DFT results

compound & symmetry & system & method & remark & result & measured \\
\hline
Al$_{3}$PAs$_{2}$ & I-4m2, No. 119 & - & DFT (PBEsol) & - & frequency of the lowest Γ-point optical mode (negative values denote imaginary frequencies) 88.47 1/cm; direction-averaged optical dielectric constant 9.150; directionally averaged lattice thermal conductivity κ$_{L}$ at 300 K 44.15 W m⁻¹ K⁻¹; 300 K lattice thermal conductivity (LTC) transverse to the c axis 48.65 W m⁻¹ K⁻¹; isotopically pure lattice thermal conductivity κ$_{pure}$ at 300 K, averaged over x, y and z 44.15 W m⁻¹ K⁻¹; long-wavelength index of refraction (isotropic average) 3.025 & - \\
CdZnSSe & P3m1 & - & PET-OMAD-S (machine-learned potential) & - & G$_{Hill}$ 21.41 GPa; Young's modulus (Voigt–Reuss–Hill average) 57.33 GPa; elastic tensor component C$_{11}$ 84.32 GPa; elastic tensor component C$_{12}$ 45.12 GPa; elastic tensor component C$_{13}$ 41.13 GPa; elastic tensor component C$_{33}$ 113.6 GPa & - \\
hcp Mg & P63/mmc & +3% biaxial strain in the (0001) plane, other dimensions held & DFT (PBEsol) & - & phonon contribution to the basal-plane electrical resistivity at 300 K 4.700 uOhm cm; ρ$_{ph}$(300 K) along c 4.272 uOhm cm; electron-phonon coupling constant λ 0.288; electron mean free path at 300 K 22.29 nm & unstrained Mg (P63/mmc): resistivity = 4.67 μΩ cm (single crystal, in the basal plane, 300 K), resistivity = 3.8 μΩ cm (single crystal, along c, 293 K), electron–phonon coupling constant = 0.35 \\
NaBiSe$_{2}$ & R-3m, No. 166 & - & DFT (PBE) & - & m$_{e}$* 0.17 m₀ & - \\
rhombohedral antimony & - & (10-10) biaxial strain, ε = +1% & WC & doubtful & electronic DOS in a window of about ±0.2 eV centered on the Fermi energy 0.081 states/eV per atom & - \\
InBN$_{2}$ & P-4m2, No. 115 & - & DFT (PBEsol) & doubtful & total (electronic + ionic) dielectric constant 18.2 & - \\
Al3PSb2 & I-4m2 & - & DFT (r2SCAN) & doubtful: it includes the strain energy of another functional's geometry & E$_{form}$ -0.37 eV atom⁻¹ & - \\
NbSiC2 & P-4m2 & - & DFT (r2SCAN) & - & E$_{form}$ 0.15 eV atom⁻¹ & - \\
Ag$_{2}$CuAl & P3m1, No. 156 & - & EAM (force field) & - & bulk modulus 106 GPa & - \\
sperrylite (platinum diarsenide) & - & - & rSCAN & doubtful: it includes the strain energy of another functional's geometry & E$_{form}$ -0.58 eV atom⁻¹ & formation enthalpy = -175.7 kJ/mol (powder, 298 K, torsion effusion decomposition pressures) \\
Pt$_{2}$CuAl & P4/mmm, No. 123 & - & PET-OMAD-S (machine-learned potential) & - & bulk modulus 199 GPa & - \\
MgCu2-type lanthanum dialuminide & - & - & optB88-vdW & - & atomic volume 23.0 Å³ per atom & - \\